Relaxed structures from a DFT study of Cu on Ta's site in LiTaO3 (R3c)

They can include metastable forms and reference structures, such as a clean host or a free molecule. Learned potentials proposed many of the starting structures, and made any amorphous part.

A periodic cell (1 Cu, 16 Li, 48 O and 15 Ta atoms, charge +1, net moment 1 μB), relaxed in DD-RSH-CAM with forces of up to 0.13 eV/Å left:
80
Lattice="5.1374 -8.8982 0 -5.1374 -8.8982 0 -5.1374 -2.9661 -9.201" pbc="T T T"
Li -5.13 -11.923 -9.176
Li -2.579 -7.388 -9.152
Ta -5.141 -14.852 -8.476
Ta -7.727 -10.363 -8.461
Ta -2.592 -10.379 -8.479
Ta -5.127 -5.873 -8.488
O -4.235 -19.372 -7.581
O -4.564 -4.292 -7.626
O -4.104 -16.071 -7.471
O -6.781 -15.057 -7.527
O -1.617 -15.013 -7.529
O -4.58 -13.286 -7.514
O -1.643 -11.703 -7.528
O -4.223 -10.621 -7.508
O -1.989 -8.853 -7.517
O -7.069 -8.827 -7.513
O -4.122 -7.162 -7.494
O -6.773 -11.668 -7.43
Li -7.746 -13.395 -7.131
Li -2.669 -13.352 -7.019
Li -5.123 -8.883 -6.879
Li -0.014 -8.875 -6.857
Cu -0.081 -11.632 -6.569
Ta -2.496 -16.297 -6.196
Ta -5.165 -11.867 -6.175
Ta -2.572 -7.415 -6.188
O -0.582 -10.249 -5.308
O -3.533 -17.508 -5.18
O -2.987 -14.672 -5.231
O -6.224 -13.114 -5.169
O -3.495 -12.131 -5.211
O -5.743 -10.329 -5.208
O -3.566 -8.709 -5.207
O -6.028 -7.641 -5.217
O -0.936 -7.598 -5.236
O -3.164 -5.885 -5.178
O -0.128 -12.946 -5.078
O 1.017 -12.374 -5.079
Li -2.483 -10.424 -4.702
Li 0.039 -6.07 -4.574
Li -2.457 -19.031 -4.418
Li -5.042 -6.102 -4.431
Ta -0.043 -8.961 -3.977
Ta -5.098 -8.93 -3.873
Ta -2.74 -13.349 -3.77
Ta -2.513 -4.586 -3.775
O -1.93 -11.829 -2.967
O 1.018 -10.184 -2.953
O -2.044 -2.926 -2.988
O -1.626 -18.042 -2.945
O -1.56 -14.583 -2.923
O -4.295 -13.54 -2.879
O -4.126 -10.21 -2.891
O -1.632 -9.141 -2.936
O -4.541 -7.376 -2.91
O 0.578 -7.334 -2.943
O 0.978 -13.624 -2.837
O -1.588 -5.83 -2.821
Li -2.592 -16.344 -2.369
Li 0.011 -11.883 -2.301
Li -2.611 -7.508 -2.234
Li -0.069 -2.938 -2.18
Ta -2.542 -10.377 -1.596
Ta 2.527 -10.377 -1.594
Ta -0.011 -14.844 -1.542
Ta 0.001 -6.026 -1.505
O -0.955 -1.753 -0.695
O -1.026 -16.147 -0.614
O -0.621 -13.321 -0.578
O -3.565 -11.664 -0.62
O 1.541 -11.671 -0.614
O -0.934 -10.625 -0.621
O 1.934 -8.858 -0.629
O -3.133 -8.844 -0.63
O -3.499 -6.167 -0.613
O 1.652 -6.147 -0.609
O -0.594 -4.429 -0.612
O -0.98 -7.282 -0.534
Li -5.158 -8.943 -0.067
Li -2.52 -4.434 -0.007

A periodic cell (1 Cu, 16 Li, 48 O and 15 Ta atoms, charge +3, net moment 1 μB), relaxed in DD-RSH-CAM with forces of up to 0.18 eV/Å left:
80
Lattice="5.1374 -8.8982 0 -5.1374 -8.8982 0 -5.1374 -2.9661 -9.201" pbc="T T T"
Li -2.684 -16.381 -9.2
Li -5.109 -11.912 -9.175
Li -2.553 -7.438 -9.153
Ta -5.204 -6.077 -8.599
Ta -5.145 -14.838 -8.534
Ta -7.707 -10.379 -8.482
Ta -2.552 -10.426 -8.467
O -4.28 -19.335 -7.651
O -1.559 -11.741 -7.553
O -4.091 -16.04 -7.456
O -4.6 -13.32 -7.473
O -4.205 -10.656 -7.499
O -1.963 -8.9 -7.502
O -7.109 -8.821 -7.519
O -4.111 -7.218 -7.51
O -4.351 -4.402 -7.476
O -6.693 -15.124 -7.438
O -1.537 -14.967 -7.415
O -6.777 -11.653 -7.439
Li -5.123 -17.657 -7.023
Li -2.662 -13.36 -7.044
Li -7.539 -13.458 -6.903
Li -5.143 -8.924 -6.875
Cu 0.057 -11.712 -6.661
Ta -2.512 -16.313 -6.167
Ta -5.152 -11.832 -6.186
Ta -2.613 -7.482 -6.19
Li -5.155 -14.863 -5.594
O -3.572 -17.539 -5.163
O -3.102 -14.706 -5.223
O -6.253 -13.14 -5.245
O -3.528 -12.142 -5.18
O -5.775 -10.339 -5.199
O -3.591 -8.755 -5.2
O -0.935 -7.791 -5.246
O -6.048 -7.649 -5.19
O -3.155 -5.905 -5.215
O 1.281 -11.912 -5.13
O -0.518 -10.633 -5.096
O -0.006 -11.833 -4.582
Li -2.627 -10.454 -4.499
Li 2.557 -10.317 -4.499
Li -4.988 -6.148 -4.412
Ta -5.149 -8.935 -3.873
Ta 0.045 -8.789 -3.815
Ta -2.488 -4.589 -3.806
Ta -2.842 -13.385 -3.744
O -1.579 -14.571 -2.969
O 0.933 -13.635 -2.967
O -1.617 -18.069 -2.884
O -2.037 -11.849 -2.935
O -4.123 -10.193 -2.887
O 1.032 -10.151 -2.899
O -1.589 -9.156 -2.908
O -4.564 -7.386 -2.911
O -1.998 -2.971 -2.926
O -4.348 -13.509 -2.756
O 0.678 -7.357 -2.816
O -1.603 -5.835 -2.815
Li -0.028 -11.889 -2.435
Li -2.467 -16.346 -2.269
Li -2.658 -7.492 -2.273
Li -0.091 -2.852 -2.329
Ta -0.013 -14.811 -1.595
Ta -2.567 -10.4 -1.572
Ta 2.532 -10.408 -1.58
Ta -0.008 -6.032 -1.496
O -1.089 -16.11 -0.687
O -0.63 -13.312 -0.602
O -3.586 -11.678 -0.569
O 1.561 -11.711 -0.596
O -0.945 -10.616 -0.598
O -3.196 -8.871 -0.609
O 1.952 -8.894 -0.588
O -1.015 -7.3 -0.558
O -3.533 -6.17 -0.639
O -0.924 -1.755 -0.627
O 1.585 -6.153 -0.541
O -0.719 -4.483 -0.527
Li -5.196 -8.842 -0.399

A periodic cell (16 Li, 48 O and 16 Ta atoms), relaxed in DD-RSH-CAM with forces of up to 0.15 eV/Å left:
80
Lattice="5.1374 -8.8982 0 -5.1374 -8.8982 0 -5.1374 -2.9661 -9.201" pbc="T T T"
Li -5.143 -11.862 -9.199
Li -0.002 -11.859 -9.154
Ta -5.145 -14.829 -8.507
Ta -7.72 -10.381 -8.499
Ta -2.58 -10.379 -8.502
Ta -5.148 -5.925 -8.5
O -4.204 -19.503 -7.538
O -4.133 -16.112 -7.529
O -6.762 -15.058 -7.53
O -1.628 -15.053 -7.535
O -4.535 -13.3 -7.536
O -6.702 -11.661 -7.528
O -1.562 -11.665 -7.531
O -4.202 -10.609 -7.54
O -7.101 -8.844 -7.546
O -1.966 -8.85 -7.54
O -4.129 -7.212 -7.532
O -4.534 -4.391 -7.548
Li -2.589 -13.351 -6.908
Li -5.144 -8.901 -6.93
Li -0.015 -8.885 -6.907
Li -2.564 -4.457 -6.898
Ta -2.575 -16.317 -6.203
Ta -5.144 -11.866 -6.201
Ta -0.009 -11.867 -6.196
Ta -2.579 -7.413 -6.205
O -3.59 -17.601 -5.235
O -3.181 -14.781 -5.242
O -6.157 -13.152 -5.234
O -1.013 -13.152 -5.23
O -3.514 -12.093 -5.235
O -5.746 -10.335 -5.232
O -0.616 -10.335 -5.236
O -3.588 -8.695 -5.23
O -6.092 -7.644 -5.229
O -0.95 -7.642 -5.235
O -3.179 -5.877 -5.241
O -3.518 -3.19 -5.228
Li -2.564 -19.269 -4.591
Li -5.145 -14.832 -4.621
Li -2.588 -10.382 -4.598
Li -5.129 -5.944 -4.591
Ta -2.578 -13.349 -3.898
Ta -5.147 -8.897 -3.901
Ta -0.013 -8.896 -3.9
Ta -2.579 -4.443 -3.896
O -1.635 -18.02 -2.939
O -1.566 -14.637 -2.929
O -4.201 -13.576 -2.939
O 0.935 -13.569 -2.937
O -1.961 -11.82 -2.937
O -4.13 -10.183 -2.934
O 1.004 -10.184 -2.931
O -1.632 -9.124 -2.936
O -4.532 -7.363 -2.943
O 0.602 -7.365 -2.939
O -1.564 -5.733 -2.926
O -1.962 -2.915 -2.937
Li -0.01 -11.872 -2.354
Li -2.581 -7.416 -2.291
Li 2.562 -7.418 -2.308
Li -0.012 -2.97 -2.285
Ta -0.009 -14.834 -1.601
Ta -2.575 -10.383 -1.599
Ta 2.561 -10.378 -1.601
Ta -0.009 -5.933 -1.604
O -1.015 -16.118 -0.626
O -0.615 -13.301 -0.635
O -3.589 -11.664 -0.635
O 1.557 -11.664 -0.624
O -0.954 -10.603 -0.623
O -3.181 -8.845 -0.639
O 1.958 -8.843 -0.643
O -1.023 -7.212 -0.635
O -3.521 -6.159 -0.635
O 1.616 -6.161 -0.633
O -0.606 -4.39 -0.647
O -0.951 -1.703 -0.629
Li -2.565 -13.352 -0.004
Li -2.569 -4.45 -0.011

A periodic cell (1 Cu, 16 Li, 48 O and 15 Ta atoms, charge +4, net moment 4 μB), relaxed in HSE06 with forces of up to 0.25 eV/Å left:
80
Lattice="5.1374 -8.8982 0 -5.1374 -8.8982 0 -5.1374 -2.9661 -9.201" pbc="T T T"
Li -2.692 -16.356 -9.165
Li -5.053 -11.951 -9.177
Li -2.55 -7.438 -9.127
Ta -7.568 -10.365 -8.566
Ta -5.209 -6.067 -8.592
Ta -5.156 -14.838 -8.507
Ta -2.565 -10.442 -8.453
O -4.283 -19.099 -7.572
O -1.641 -11.805 -7.557
O -4.608 -13.31 -7.464
O -4.245 -10.651 -7.508
O -1.951 -8.915 -7.473
O -7.069 -8.838 -7.513
O -4.132 -7.263 -7.509
O -4.097 -16.041 -7.439
O -6.724 -15.124 -7.442
O -1.583 -15.005 -7.443
O -6.856 -11.669 -7.396
O -4.436 -4.541 -7.435
Li -2.655 -13.384 -7.03
Cu 0.116 -11.814 -7.023
Li -5.199 -17.548 -6.888
Li -7.597 -13.473 -6.898
Li -5.138 -8.932 -6.888
Ta -2.514 -16.32 -6.164
Ta -5.164 -11.838 -6.165
Ta -2.638 -7.482 -6.191
Li -5.153 -14.852 -5.546
O -3.589 -17.593 -5.185
O -3.102 -14.709 -5.212
O -6.237 -13.167 -5.213
O -3.53 -12.124 -5.164
O 1.225 -11.999 -5.201
O -5.798 -10.337 -5.185
O -3.575 -8.787 -5.188
O -0.931 -7.747 -5.235
O -6.042 -7.629 -5.18
O -3.185 -5.91 -5.195
O -0.537 -10.703 -5.146
O 0.145 -11.659 -4.513
Li -2.613 -10.459 -4.481
Li -2.511 -19.135 -4.447
Li -5.015 -6.104 -4.416
Ta -5.135 -8.925 -3.887
Ta 0.044 -8.722 -3.794
Ta -2.481 -4.625 -3.783
Ta -2.834 -13.377 -3.743
O -1.578 -14.581 -2.954
O -2.032 -2.959 -2.961
O -1.597 -18.057 -2.864
O 0.925 -13.624 -2.939
O -1.994 -11.845 -2.935
O 1.024 -10.117 -2.894
O -1.591 -9.137 -2.908
O -4.549 -7.398 -2.876
O -4.361 -13.467 -2.761
O -4.13 -10.185 -2.849
O 0.724 -7.301 -2.843
O -1.603 -5.882 -2.79
Li -0.119 -2.835 -2.353
Li -0.042 -11.914 -2.275
Li -2.65 -7.513 -2.322
Li -2.475 -16.353 -2.242
Ta -0.028 -14.814 -1.576
Ta -2.558 -10.411 -1.56
Ta 2.511 -10.415 -1.58
Ta 0.034 -5.97 -1.5
Li -5.173 -8.926 -0.883
O -0.923 -1.774 -0.654
O -1.056 -16.141 -0.649
O -0.649 -13.304 -0.598
O -3.567 -11.693 -0.559
O 1.548 -11.724 -0.594
O -0.923 -10.598 -0.599
O -3.207 -8.859 -0.586
O 1.937 -8.874 -0.615
O -0.936 -7.345 -0.56
O -3.526 -6.183 -0.594
O 1.622 -6.121 -0.55
O -0.748 -4.502 -0.537

A periodic cell (1 Cu, 16 Li, 48 O and 15 Ta atoms, charge +4, net moment 2 μB), relaxed in DD-RSH-CAM with forces of up to 0.12 eV/Å left:
80
Lattice="5.1374 -8.8982 0 -5.1374 -8.8982 0 -5.1374 -2.9661 -9.201" pbc="T T T"
Li -2.705 -16.37 -9.198
Li -5.07 -11.952 -9.196
Li -2.539 -7.464 -9.147
Ta -7.575 -10.35 -8.561
Ta -5.208 -6.095 -8.608
Ta -5.15 -14.834 -8.506
Ta -2.576 -10.454 -8.461
O -4.247 -19.077 -7.556
O -1.68 -11.807 -7.588
O -4.622 -13.308 -7.467
O -4.248 -10.652 -7.505
O -1.971 -8.919 -7.486
O -7.073 -8.819 -7.519
O -4.124 -7.261 -7.514
O -4.298 -4.521 -7.527
O -4.077 -16.018 -7.438
O -6.699 -15.141 -7.434
O -1.532 -14.978 -7.415
O -6.832 -11.633 -7.403
Li -2.671 -13.389 -7.094
Li -5.195 -17.529 -6.916
Li -7.527 -13.47 -6.927
Cu 0.021 -11.816 -6.901
Li -5.142 -8.928 -6.878
Ta -2.509 -16.309 -6.16
Ta -5.165 -11.828 -6.173
Ta -2.636 -7.49 -6.205
Li -5.165 -14.851 -5.542
O -3.576 -17.566 -5.177
O -3.096 -14.713 -5.203
O -6.259 -13.149 -5.233
O -3.554 -12.135 -5.151
O 1.136 -12.045 -5.168
O -5.781 -10.334 -5.178
O -3.579 -8.769 -5.184
O -0.933 -7.785 -5.248
O -6.046 -7.644 -5.175
O -3.171 -5.918 -5.203
O -0.538 -10.7 -5.086
O 0.132 -11.652 -4.459
Li -2.487 -19.08 -4.427
Li -2.659 -10.478 -4.444
Li -4.976 -6.141 -4.405
Ta -5.129 -8.922 -3.889
Ta 0.037 -8.731 -3.798
Ta -2.478 -4.629 -3.789
Ta -2.841 -13.381 -3.738
O -2.041 -2.969 -2.961
O -1.575 -18.072 -2.854
O -1.574 -14.556 -2.944
O 0.939 -13.641 -2.941
O -2.028 -11.838 -2.933
O 1.046 -10.105 -2.912
O -1.578 -9.137 -2.883
O -4.557 -7.396 -2.884
O -4.362 -13.478 -2.757
O -4.118 -10.167 -2.849
O 0.705 -7.31 -2.845
O -1.597 -5.874 -2.802
Li -5.244 -11.725 -2.371
Li -2.652 -7.475 -2.337
Li -2.476 -16.361 -2.233
Li -0.07 -11.945 -2.248
Ta -0.021 -14.822 -1.578
Ta 2.511 -10.418 -1.586
Ta -2.565 -10.398 -1.548
Ta 0.036 -5.988 -1.512
Li -5.208 -8.919 -0.877
O -1.06 -16.13 -0.657
O -0.938 -1.797 -0.651
O -0.618 -13.306 -0.596
O -3.585 -11.685 -0.57
O 1.546 -11.711 -0.589
O -0.939 -10.619 -0.594
O -3.204 -8.868 -0.557
O 1.934 -8.881 -0.633
O -0.947 -7.324 -0.564
O -3.52 -6.194 -0.618
O 1.613 -6.135 -0.568
O -0.735 -4.515 -0.529

A periodic cell (1 Cu, 16 Li, 48 O and 15 Ta atoms, charge -3, atomic moments summing to 1 μB), relaxed in r2SCAN with forces of up to 0.12 eV/Å left:
80
Lattice="5.1374 -8.8982 0 -5.1374 -8.8982 0 -5.1374 -2.9661 -9.201" pbc="T T T"
Li -5.148 -11.815 -9.16
Li -7.657 -7.435 -9.163
Li -2.608 -7.45 -9.161
Li -0.034 -11.86 -8.958
Ta -5.138 -14.833 -8.49
Ta -7.759 -10.404 -8.461
Ta -2.574 -10.409 -8.486
Ta -5.122 -5.885 -8.464
O -1.692 -11.768 -7.64
O -4.232 -19.477 -7.533
O -4.148 -16.155 -7.483
O -6.778 -15.027 -7.489
O -1.636 -15.042 -7.498
O -4.489 -13.307 -7.497
O -6.726 -11.704 -7.483
O -4.259 -10.58 -7.531
O -1.93 -8.867 -7.496
O -7.066 -8.849 -7.519
O -4.126 -7.262 -7.513
O -4.483 -4.42 -7.518
Li -5.143 -8.898 -6.888
Li -2.453 -13.312 -6.809
Li -0.04 -9.035 -6.799
Li -2.677 -4.362 -6.772
Cu -0.018 -11.855 -6.269
Ta -2.572 -16.319 -6.188
Ta -5.133 -11.879 -6.183
Ta -2.559 -7.412 -6.188
O -3.543 -17.632 -5.2
O -3.211 -14.783 -5.221
O -6.087 -13.215 -5.195
O -3.493 -12.048 -5.212
O -5.774 -10.338 -5.21
O -3.562 -8.741 -5.204
O -6.055 -7.619 -5.209
O -0.916 -7.621 -5.211
O -3.202 -5.9 -5.207
O -0.995 -13.155 -5.12
O -0.627 -10.335 -5.118
O -3.377 -3.162 -5.073
Li -2.57 -19.276 -4.603
Li -2.531 -10.402 -4.636
Li -5.118 -5.886 -4.638
Li 0.017 -5.948 -4.487
Ta -2.511 -13.345 -3.918
Ta -0.017 -8.951 -3.913
Ta -5.129 -8.9 -3.861
Ta -2.572 -4.395 -3.901
Li 0.031 -11.873 -3.676
O -1.635 -18.014 -2.909
O -1.579 -14.681 -2.881
O 0.917 -13.567 -2.914
O -4.207 -13.548 -2.928
O -1.921 -11.798 -2.915
O -4.131 -10.216 -2.895
O 1.03 -10.248 -2.923
O -1.638 -9.08 -2.862
O -4.49 -7.375 -2.902
O 0.658 -7.374 -2.932
O -1.541 -5.81 -2.921
O -1.868 -2.953 -2.816
Li -2.549 -7.385 -2.222
Li 2.537 -7.422 -2.235
Li 0.033 -2.997 -2.216
Ta -0.014 -14.796 -1.576
Ta -2.524 -10.39 -1.576
Ta 2.545 -10.413 -1.572
Ta -0.011 -5.937 -1.614
O 1.882 -8.843 -0.677
O -1.001 -16.145 -0.62
O -3.555 -11.707 -0.616
O -3.216 -8.86 -0.609
O -1.016 -7.249 -0.611
O -3.496 -6.125 -0.612
O 1.647 -6.136 -0.644
O -0.627 -4.402 -0.617
O -0.927 -1.677 -0.594
O -0.671 -13.329 -0.544
O 1.609 -11.709 -0.529
O -0.938 -10.546 -0.53
